[hybrid DFT (HSE06)] Cu3BiS3 (R3c): calculated minimum direct band gap = 2.12 eV; vs experimental value: Cu3BiS3 (P212121): smallest direct gap 1.18 eV (film, 80 K, optical absorption onset)
[hybrid DFT (HSE06)] LuSc3S6 (C2/m): calculated minimum direct band gap = 2.58 eV
[DFT (r2SCAN)] Pd5Cl14 (C2/m): calculated minimum direct band gap = 0.33 eV
[r²SCANh] Rb2RhInH6 (Fm-3m): calculated minimum direct band gap = 1.54 eV, density = 4.46 g/cm³, energy above the lowest-energy combination of other phases = 88 meV per atom